{"formula": "Cu3In2Te2", "sg": "R-3m", "xc": "HSE06", "calculated E_g [eV]": 0.00}
{"formula": "HfAuCu", "sg": "P4/nmm", "xc": "HSE06", "calculated E_g [eV]": 0.00}
{"formula": "ScAlWO6", "sg": "P-31c", "xc": "GW (G₀W₀@r²SCAN)", "calculated E_g [eV]": 4.17}
{"formula": "Nb2AsP", "sg": "Pc", "case": "+3.6% shear strain between [100] and [010]", "xc": "HSE06", "calculated E_g [eV]": 0.00}
{"formula": "Ta6NiPt", "sg": "Pm-3", "xc": "r2SCAN", "calculated E_g [eV]": 0.00}
{"formula": "K2SnMg2Te4", "sg": "C2/m", "xc": "HSE06", "calculated E_g [eV]": 1.56}
{"formula": "K2ScInO4", "sg": "P2/m", "xc": "HSE06", "calculated E_g [eV]": 4.50}
{"formula": "In4Ge2TeS", "sg": "I-4", "xc": "evGW0@r²SCAN", "calculated E_g [eV]": 0.39}
{"formula": "Ag2CdGeSe4", "sg": "I-4", "xc": "HSE06", "calculated E_g [eV]": 1.14}
{"formula": "Si6CSn2Ge3", "sg": "C2", "case": "-0.8% biaxial strain in the (001) plane", "xc": "r2SCAN", "remark": "doubtful: the gap is so narrow that the bands may be crossed or inverted", "calculated E_g [eV]": 0.08}
{"formula": "ErFe2Si2", "sg": "I4/mmm", "case": "+2% biaxial strain in the (001) plane, other dimensions held", "xc": "r2SCAN", "calculated E_g [eV]": 0.00}
{"formula": "MnP-type WP", "sg": "Pnma", "case": "+2% uniaxial strain along [100]", "xc": "HSEsol", "calculated E_g [eV]": 0.00, "measured": "unstrained WP (B31, Pnma): band gap 0 eV (a metal, no gap)"}
{"formula": "PbSnZn2Te4", "sg": "I-4", "xc": "HSE06", "calculated E_g [eV]": 0.91}
{"formula": "MgZr3", "sg": "I4/mmm", "case": "-1.5% biaxial strain in the (001) plane", "xc": "r²SCAN+D3(BJ)", "calculated E_g [eV]": 0.00}
{"formula": "Co3Ag2Ru3", "sg": "P3m1", "case": "on the lattice of Co3Ag2Cu3", "xc": "HSE12s", "calculated E_g [eV]": 0.00}
{"formula": "Hf4IrAu", "sg": "P4/mmm", "xc": "HSE06", "calculated E_g [eV]": 0.00}
{"formula": "Be3ZnSeTe3", "sg": "Pm", "xc": "HISS+SOC", "calculated E_g [eV]": 2.32}
{"formula": "TiPdP", "sg": "P-62m", "case": "on the lattice of ScPdP", "xc": "optB86b-vdW", "calculated E_g [eV]": 0.00}
{"formula": "RaMgSbH", "sg": "P3m1", "xc": "DD-r²SCANH", "calculated E_g [eV]": 2.74}
{"formula": "Ga4PAs3", "sg": "P-4m2", "xc": "HSE06", "calculated E_g [eV]": 1.71, "measured": "Ga4PAs3 (alloy, F-43m): band gap 1.72 eV (film, photoluminescence)"}
{"formula": "GaBrI2", "sg": "P-1", "case": "at 2 GPa", "xc": "LDA", "calculated E_g [eV]": 1.23}
{"formula": "Rb2NaGaI4", "sg": "P2/m", "xc": "HSE06", "calculated E_g [eV]": 3.81}
{"formula": "TaNb2TiN4", "sg": "P3m1", "xc": "r2SCAN", "calculated E_g [eV]": 0.00}
{"formula": "Na2BeGeSe3S", "sg": "P1", "case": "+1.5% biaxial strain in the (001) plane", "xc": "HSE06", "calculated E_g [eV]": 3.18}